DFT results

PbCdI4 (space group P2/m), sheet, 2 layers | LDA | ionization energy 6.3 eV
CdCl2-type Br2Cd (space group R-3m, rhombohedral), sheet, layer count 3 | PBE+D3(BJ) | electron affinity χ 4.2 eV
Al8As7P (space group P3m1, trigonal) | PBEsol | ρ_calc 3.544 g/cc | average distance from each atom to its closest neighbor 2.431 Å | a 7.979 Å | unit cell dimension c 6.554 Å | mean As–neighbor distance (4 nearest neighbors) 2.457 Å | mean P–neighbor distance (4 nearest neighbors) 2.390 Å
AgInTe2 (space group R-3m, rhombohedral), mercury atom occupying an indium lattice site (HgIn), substitution level 1/7 | r2SCAN | a 4.255 Å | unit cell dimension c 20.75 Å | mean distance between the dopant and its 6 nearest neighbours 3.075 Å | ΔV_atom/V_atom -0.359 %
Nb6Sn6Y (space group P6/mmm, hexagonal) | r2SCAN | a 5.784 Å | unit cell dimension c 9.577 Å | ρ_calc 8.132 g/cc | average distance from each atom to its closest neighbor 2.935 Å | mean Nb–neighbor distance (10 nearest neighbors) 2.922 Å [experiment: a = 5.75, c = 9.5 Å (293 K, diffraction)]
Fe3Co2Al (space group P4/mmm) | PBEsol | total magnetic moment per atom 1.6 μB per atom
MoPtTe8W2 (space group Pm, monoclinic) | LDA | calculated bandgap energy 0.0 eV
MoP2 (space group C2/m) | SevenNet-l3i5 (machine-learned potential) | mean atomic volume 15 A^3/atom
NiCo2S4 (space group I41/amd), neutral S-on-Ni antisite, 28-atom cell | PBEsol | N(E) within ~0.4 eV of EF 0.538 states/eV per atom
Al4Co2IrNi (space group Pmm2, orthorhombic), neutral aluminum vacancy (VAl) (next to 2 Co, 4 Ir and 2 Ni), supercell of 32 atoms | PBEsol | N(E) within ~0.4 eV of EF 0.456 states/eV per atom | electron spin polarization in an energy window around EF 5.80 % | highest spin moment of any atom 0.221 μB
Ge2IrNiPd2 (space group P-4m2, tetragonal), (0 0 1)-oriented surface, 19.1 Å thick film | r2SCAN+rVV10 (remark: doubtful: it includes the strain energy of another functional's geometry) | surface energy σ 1.6 J m⁻²
Mo, (001) film, about 8 Å thick, with Au for the outermost Mo | LDA | calculated bandgap energy 0.0 eV